First-principles data

[HSE06] ZrRb2I6 (Fm-3m): ΔEf = -1.44 eV/atom
[PBEsol] Ni2Sn3 (P-3m1): density of states N(E) averaged over approximately EF ± 0.4 eV = 0.541 states/eV per atom, GH = 22.31 GPa, polycrystalline Young's modulus (Hill) = 62.07 GPa, C11 = 144.3 GPa, C12 = 83.82 GPa, C13 = 81.50 GPa
[r²SCAN+rVV10] TaMoVCrC2 (Pm), 2 + 2 superlattice: ΔEf = -0.33 eV/atom
[WC] Ga2Pt4VZr (P-6m2), periodic 1/1 multilayer: density of states N(E) averaged over approximately EF ± 0.4 eV = 0.521 states/eV per atom
[MS-B86bl] IrGe (Pnma) (remark: doubtful: it includes the strain energy of another functional's geometry): ΔEf = -0.33 eV/atom; vs measured: formation enthalpy = -66.2 kJ/mol (by direct synthesis calorimetry)
[PET-OMAD-S+D3(BJ) (machine-learned potential)] HgGeS (Pmmn): GH = 16.14 GPa, polycrystalline Young's modulus (Hill) = 42.55 GPa, ν_VRH = 0.319, polycrystalline longitudinal sound velocity = 2.715 km/s, transverse acoustic velocity vT in polycrystalline form = 1.401 km/s, ΘD (elastic) = 170.5 K
[SevenNet-l3i5 (machine-learned potential)] Mn2Ca2SbAsH2 (P4mm), periodic 1/1 multilayer (remark: not the ground state; doubtful: it relaxed to a cell whose proportions differ from the given one's by over 8%): ΔEf = -0.35 eV/atom
[AM05] LaBaNO (R3m) (remark: doubtful: it includes the strain energy of another functional's geometry): ΔEf = -2.05 eV/atom
[PET-OMat-S (machine-learned potential)] PdPtZr3Hf3 (R3), periodic 1/1 multilayer: bulk modulus B = 121 GPa
[r2SCAN] rutile WO2 (P42/mnm): C33 = 538.7 GPa, C44 = 157.6 GPa, ν_VRH = 0.284
[LDA] InBiAsP (R3m), periodic 1/1 multilayer: density of states N(E) averaged over approximately EF ± 0.4 eV = 0.431 states/eV per atom
[rSCAN] TiMoSe2Te2 (P3m1): density of states N(E) averaged over approximately EF ± 0.4 eV = 0.411 states/eV per atom
[PBEsol] ZnHg3SeSTe2 (P3m1), periodic 1/1 multilayer: ΔEf = -0.21 eV/atom
[PBEsol] Ga2Al2WCrTi4 (Pm), periodic 4/4 multilayer: theoretical density = 6.606 g cm⁻³, avg. NN distance rNN = 2.559 Å, cell parameter a = 6.787 Å, b lattice parameter = 3.383 Å, c lattice constant = 13.59 Å, angle β between the conventional lattice vectors a and c = 90.07 °
[PBEsol] Pb2Hf (Cmcm): ΔEf = 0.06 eV/atom
[PBEsol+DMFT] inverse Heusler GaNiFe2: maximum PM-phase persistent d-shell moment = 2.376 μ_B, largest unscreened (instantaneous) d-shell local moment = 2.642 μ_B
[PBEsol] Ti2SrBaO6 (Pmm2), periodic 1/1 multilayer: theoretical density = 5.649 g cm⁻³, avg. NN distance rNN = 2.068 Å, cell parameter a = 3.922 Å, b lattice parameter = 5.583 Å, c lattice constant = 5.594 Å, average distance from Ba to its 12 nearest neighbors = 2.801 Å
[PET-MAD-S 1.6 (machine-learned potential)] CVMo (P3m1), periodic 1/1 multilayer: ΔEf = -0.38 eV/atom
[HSE06] Ga2ZnSe2S2 (Cmm2), periodic 1/1 multilayer: theoretical band gap = 2.30 eV
[MS-B86bl] RhTa6Sb (Pm-3), periodic 1/1 multilayer (remark: doubtful: it includes the strain energy of another functional's geometry): ΔEf = -0.17 eV/atom
[LDA] IrGa (Pnma) (remark: doubtful: it includes the strain energy of another functional's geometry): ΔEf = -0.27 eV/atom; vs measured: IrGa (Pm-3m): formation enthalpy = -86.6 kJ/mol, or -0.449 eV per atom (give or take 0.019, by direct synthesis calorimetry)
[PBEsol] Rh2K2SeS3 (Cm): V/N = 20.4 Å3/atom
[r²SCAN+D4] Ba2Zn (I4/mmm): density of states N(E) averaged over approximately EF ± 0.4 eV = 0.931 states/eV per atom
[SevenNet-0 (machine-learned potential)] VFe2Si (F-43m): bulk modulus B = 137 GPa